Computed values

Calculations on TlO3Cl (R3m) with r²SCAN yield a calculated widest gap near the Fermi level of 4.926 eV and a calculated gap between filled and empty levels of 4.926 eV.
Measurements on undoped Ba2WO5 (Pnma) find a band gap of 3.9 eV (powder, UV-vis diffuse reflectance). With DD-r²SCANH, we obtain for a Sb(W) center in Ba2WO5 (Pnma) (1 in 4) a calculated widest gap near the Fermi level of 3.501 eV, a calculated gap between filled and empty levels of 0.898 eV, a net spin moment of the cell of 1 μB and a largest spin moment on one atom of 0.454 μB.
With HSE, we obtain for a neutral v(Se) center (site 1 of 3) in ordered Cd0.5Hg0.5Se0.75Te0.25 (P1) (32-atom cell) a calculated widest gap near the Fermi level of 1.070 eV and a calculated gap between filled and empty levels of 1.070 eV.
With HSE, we obtain for Tl3TiOF5 (P1) a calculated widest gap near the Fermi level of 4.691 eV and a calculated gap between filled and empty levels of 4.691 eV.
With HSE06+D3(BJ), we obtain for CdI2-type nickel dioxide a calculated widest gap near the Fermi level of 2.576 eV and a calculated gap between filled and empty levels of 2.576 eV.
Calculations on Cd3Zn3SSe5 (P3m1) with HSE yield a calculated widest gap near the Fermi level of 1.670 eV and a calculated gap between filled and empty levels of 1.670 eV.
In the lab, undoped Cu2ZnGeS4 (stannite, I-42m) shows a band gap of 2.25 eV (300 K, direct). Calculations on Cd substituting for Zn in stannite Cu2ZnGeS4 (I-42m) (1 in 5) with HSE yield a calculated widest gap near the Fermi level of 1.685 eV and a calculated gap between filled and empty levels of 1.685 eV.
Calculations on ordered Mg0.5Hg0.5S (I-42d) with AM05 yield a calculated widest gap near the Fermi level of 1.477 eV and a calculated gap between filled and empty levels of 1.477 eV.